zincblende CdS (#216); r2SCAN+D4; volume 25.1 Å³ per atom [experimental value: volume 24.81 Å³/atom (diffraction)]